Task: estimate the PET-OMat-S+D3(BJ) (machine-learned potential) result for Al2SeS (space group R3m) (remark: without LO-TO splitting).
Answer: top optical phonon 476 cm-1

Task: estimate the PBEsol result for CoMnB2 (space group P2_1/m, #11).
Answer: mean distance from the Mn site to its 7 nearest neighbours 2.136 Å

Task: estimate the PBE result for NiCoSi2 (space group Pmm2, #25).
Answer: density of states within about 0.2 eV of the Fermi level 0.370 states/eV per atom, mean Fermi velocity 3.928 10⁵ m/s, spin polarisation near the Fermi level -30.11 % and largest spin moment on one atom 0.351 μB

In experiments on TiO2 (P42/mnm), the formation enthalpy is -944 kJ/mol (rutile, 298 K).
Q: What does r2SCAN give for rutile (TiO2) (remark: doubtful: it includes the strain energy of another functional's geometry)?
A: The energy of formation is -3.32 eV/atom.

Task: estimate the r2SCAN result for In2B3N3As2 (space group R3m, #160).
Answer: calculated band gap 0.00 eV

Q: What does PBE+D3(BJ) give for ordered WSe1.5Te0.5 (space group Pmn2_1, #31)?
A: The calculated band gap is 0.85 eV.

Task: estimate the SevenNet-0 (machine-learned potential) result for ZnCo2Li3O6 (space group C2/m, #12).
Answer: lowest optical phonon at the zone centre (negative if imaginary) 22.30 cm⁻¹

When unstrained BiNaO3 (R-3) is measured, the band gap is 2.6 eV.
Q: What does HSE06@PBE give for BiNaO3 (space group R-3, #148) (lattice fixed to that of NaNbO3)?
A: The calculated band gap is 3.12 eV.

When unstrained SiC (P3m1) is measured, the volume is 10.35 Å³/atom (diffraction).
Task: estimate the CHGNet 0.3.0 (machine-learned potential) result for 39R-SiC (+2.25% [0001] uniaxial strain).
Answer: volume 10.6 Å³/atom

Q: What does PBEsol give for SrCoSO2 (space group P4/mmm)?
A: The calculated band gap is 0.00 eV.

Q: What does rev-vdW-DF2 give for PbZnBiCl (space group P-6m2) (-2% biaxial strain in the (0001) plane) (remark: doubtful)?
A: The energy relative to the unstrained cell is 8.140 meV/atom.

Q: What does PET-OMat-S (machine-learned potential) give for H2PbNi2As2O10 (space group C2/m, #12) (remark: not the ground state)?
A: The volume is 11.5 Å³/atom.

Q: What does CHGNet 0.3.0 (machine-learned potential) give for CoYO3 (space group R-3c, #167)?
A: The volume is 10.7 Å³/atom.

Q: What does PBEsol give for La2BAlO6 (space group P4/mmm, #123)?
A: The density is 6.836 g/cm³, the mean distance to the nearest neighbour is 1.912 Å, the lattice constant a is 3.761 Å, the lattice constant c is 7.066 Å and the mean distance from the B site to its 6 nearest neighbours is 1.775 Å.

Experimentally, TiPbO3 (P4mm) has a volume of 12.62 Å³/atom (298 K, diffraction).
Task: estimate the MACE-MPA-0 (machine-learned potential) result for TiPbO3 (space group P4/mbm, #127).
Answer: volume 12.6 Å³/atom

Q: What does r²SCAN+D3(BJ) give for trigonal Te (space group P3221)?
A: The lowest optical phonon at the zone centre (negative if imaginary) is 88.13 cm⁻¹.

Q: What does PBEsol give for cubic perovskite HfCaO3 (space group Pm-3m, #221) (at 12 GPa)?
A: The lattice constant a is 3.983 Å, the density is 7.006 g/cm³, the mean distance to the nearest neighbour is 2.156 Å, the shortest distance from O to its first shell of neighbours is 1.991 Å, the longest distance from O to its first shell of neighbours is 1.991 Å and the change in volume is -5.745 %.

Experiment gives CrLaGe3 (P63/mmc) a saturation moment per atom of 0.24 μB (hexagonal, magnetization).
Q: What does PBEsol give for CrLaGe3 (space group P6_3/mmc, #194)?
A: The net moment is 0.28 μB/atom.

Q: What does LDA (VWN) give for ordered Hg0.5Zn0.5Se (space group P6_3mc, #186)?
A: The calculated band gap is 0.00 eV.

Q: What does PBE give for Al5AuW2 (space group P4/mmm, #123) (ε_biax = +1.5% in the (001) plane)?
A: The volume is 16.1 Å³/atom.

Task: estimate the PET-OMat-S (machine-learned potential) result for Pd3CoGeSi3 (space group Pm, #6).
Answer: volume 14.6 Å³/atom

Q: What does r²SCAN+D3(BJ) give for SnHfS4 (space group P3m1, #156)?
A: The volume is 22.7 Å³/atom.

Task: estimate the PBEsol result for ordered PbS0.6Se0.4 (space group R-3m, #166) (ε_biax = +4.5% in the (0001) plane, all other strains zero).
Answer: energy relative to the unstrained cell 38.77 meV/atom and mean in-plane stress, positive in tension 4.760 GPa

Q: What does rSCAN give for a free-standing 2D crystal of ordered Sb2Se1.5Te1.5 (strained +1.5% along both in-plane axes)?
A: The ionization energy is 5.40 eV.